Computed values

Compound, Space group, Case, Method, Remark, Volume [Å³ per atom], experiment
trigonal Ca2AuZn6, "P-3m1, no. 164", -, SOGGA, -, 18, -
trigonal AlInWO6, "P312, no. 149", +1% biaxial strain in the (10-10) plane, BEEF-vdW, -, 11, -
Ba4Zn5Bi, C2/m, -, HSE06, -, 32, -
tetragonal MgY2ZrN4, "I-42m, no. 121", -, PBE0, -, 16, -
tetragonal MgAuZn2Se4, "I-42m, no. 121", -1.2% biaxial strain in the (001) plane, PBEsol, -, 24, -
monoclinic Hg4At3Br5, "Cm, no. 8", -, rVV10, -, 36, -
monoclinic In2BiSbS2, "Cm, no. 8", -1% uniaxial strain along [010], SevenNet-0+D3(BJ) (machine-learned potential), -, 27, -
hexagonal Zr3PdAl3Ge2, "P-62m, no. 189", -, PBEsol, -, 17, -
tetragonal Zr2InSn, "P4/mmm, no. 123", -, r2SCAN, -, 22, -
trigonal Ti2Sn3S7Se3, "P3m1, no. 156", +0.75% uniaxial strain along [11-20], PET-OMAD-S+D3(BJ) (machine-learned potential), doubtful, 20, -
tetragonal CaAu4ZnIn, "I-4m2, no. 119", -, LDA, -, 18, -
cubic NbAgNi4, "F-43m, no. 216", -, BEEF-vdW, -, 13, -
monoclinic K2Cd2OSe2, "C2/m, no. 12", -, PBEsol, -, 25, -
rhombohedral ZnCrF6, "R-3, no. 148", -2.4% uniaxial strain along [0001], HISS, -, 13, -
orthorhombic Rh2PtCu3, "Amm2, no. 38", -, r2SCAN+SOC, -, 13, -
zincblende ZnS, "F-43m, no. 216", -0.5% biaxial strain in the (111) plane, Stillinger-Weber (force field), -, 20, unstrained ZnS (F-43m): volume = 19.78 Å³/atom (diffraction)